Calculated properties

formula; space group; system; functional; remark; highest-frequency Γ mode without LO–TO splitting [1/cm]; measured
Rh2WMg; P4/mmm, tetragonal; -; r2SCAN; without LO-TO splitting; 291; -
In5Al2As4P3; R3m; +2.25% shear strain between [1-100] and [0001]; HSE06; without LO-TO splitting; 439; -
AuIrS2; R-3m; -; PET-OMat-S (machine-learned potential); without LO-TO splitting; 434; -
Sr3SSe2; P-3m1, trigonal; uniaxial strain ∥ [1-100]: +1%, transverse dimensions constant; HISS; without LO-TO splitting; 237; -
alpha′-InAg3; Pm-3m, cubic; -; HSEsol; without LO-TO splitting; 157; -
Lu2O2Te; P-3m1, trigonal; (10-10) plane strained biaxially by +1%; PBEsol; without LO-TO splitting; 457; -
Nb2WTaC4; Cm; -; PET-OMat-S (machine-learned potential); without LO-TO splitting; 600; -
FeK2GeTe4; I-42m, tetragonal; ε_[001] = -0.5%, uniaxial; r2SCAN; without LO-TO splitting; 252; -
HfGeSe4; I41/a, tetragonal; -; SevenNet-l3i5 (machine-learned potential); without LO-TO splitting; 217; -
Ru2NbTi; P4/mmm, tetragonal; -; r2SCAN; without LO-TO splitting; 257; -
HfAgPO5; C2/c, monoclinic; -; PBEsol; without LO-TO splitting; 1059; -
orthorhombic LaYO3; Pnma; +2.4% biaxial strain in the (001) plane; r2SCAN; without LO-TO splitting; 592; -
Pt2Cs4S2TeSe; Cm, monoclinic; 4 GPa; PBEsol; without LO-TO splitting; 334; -
Ga3InTe2S2; P3m1, trigonal; -; rVV10; without LO-TO splitting; 275; -
V5Au; Cmmm; -; HSE06; without LO-TO splitting; 319; -
Cu6Mg2B; Fm-3m, cubic; -; HSE06; without LO-TO splitting; 553; -
PdPtZr2; Amm2, orthorhombic; -; MACE-MPA-0 (machine-learned potential); without LO-TO splitting; 167; -
RuCuAl6; Fm-3m; -; PBEsol; without LO-TO splitting; 392; -
AlLaTe2; Pm, monoclinic; uniaxial strain ∥ [001]: -3.6%, transverse dimensions constant; PBEsol; without LO-TO splitting; 298; -
Ta2V3; Fmmm; at 4 GPa; PBEsol; without LO-TO splitting; 259; -
Zn2IrAl; I-4m2, tetragonal; -; PET-OMat-S (machine-learned potential); without LO-TO splitting; 284; -
hexagonal Ga2S3; P61; -2% biaxial strain in the (0001) plane; r2SCAN; without LO-TO splitting; 411; unstrained Ga2S3 (Cc): highest zone-centre phonon 407 cm⁻¹ (powder, Raman scattering)
Ga3In4P3As4; R3m, rhombohedral; ε_[0001] = -3%, uniaxial; r2SCAN; without LO-TO splitting; 375; -
Sr2CaInO; P4/mmm; -; r2SCAN; without LO-TO splitting; 312; -
AuAgCl6; R-3; -1% biaxial strain in the (0001) plane; PBEsol; without LO-TO splitting; 308; -
Au2K2Se3S; Amm2, orthorhombic; -; PBEsol; without LO-TO splitting; 308; -
GeSn2S5Se; P3m1, trigonal; -; r²SCAN+D3(BJ); without LO-TO splitting; 373; -
GaNb2SnSb2; P-4m2, tetragonal; -; HSE06; without LO-TO splitting; 239; -
Mg4IrAuSn2; P-6m2; -; PET-OMAD-S (machine-learned potential); without LO-TO splitting; 302; -
PtZnCa2N; P4/mmm, tetragonal; -; r2SCAN; without LO-TO splitting; 657; -
Fe2Co3Si; P-3m1; -; PBEsol; without LO-TO splitting; 335; -
InNiZr2; P4/mmm, tetragonal; -; PET-OMat-S (machine-learned potential); without LO-TO splitting; 158; -